First-principles data

| formula | space group | method | volume [Å³/atom] | experiment |
|---|---|---|---|---|
| TaNi2Se2S | P2_1/m, no. 11 | r2SCAN+rVV10 | 18.6 | - |
| 2H-TaS2 | P6_3/mmc, no. 194 | rev-vdW-DF2 | 19.6 | volume 19.18 Å³/atom (diffraction) |
| CrZr7(P2O7)8 | P-1, no. 2 | DFT (PBEsol) | 14.5 | - |
| radium strontium titanium oxide RaSrTi2O6 | P4/mmm, no. 123 | HSE06 hybrid DFT | 12.4 | - |
| RbLaSe2 | R-3m | r2SCAN+rVV10 | 33.7 | volume 33.60 Å³/atom (153 K, diffraction) |
| bismuth telluride Bi10Te3 | R-3m, no. 166 | r2SCAN+rVV10 | 35.4 | - |
| Y3PdGe3 | C2/m | r2SCAN meta-GGA | 21.4 | - |
| ScHfSi2 | Amm2 | r2SCAN meta-GGA | 17.4 | - |
| Li4Cr3Ti3Nb2O16 | Cm | r2SCAN+U | 10.4 | - |
| Ag2MgSiTe4 | I-42m, no. 121 | r2SCANh | 31.2 | - |
| Ag2HgSnSe3S | Cm, no. 8 | r2SCAN+rVV10 | 26.6 | - |
| hafnium iron nitride Hf4FeN2 | Cmcm, no. 63 | r2SCAN meta-GGA | 14.5 | - |
| aluminum titanium tungsten oxide Al15TiW8O48 | P312, no. 149 | HSE06 hybrid DFT | 9.3 | - |
| BaAl2Sb2O7 | R32, no. 155 | r2SCAN meta-GGA | 17.2 | - |
| sodium copper iron oxide Na3Cu2FeO6 | C2/m, no. 12 | r2SCAN+U | 10.2 | - |
| molybdenum chromium boride MoCrB2 | Amm2, no. 38 | r2SCAN meta-GGA | 9.5 | - |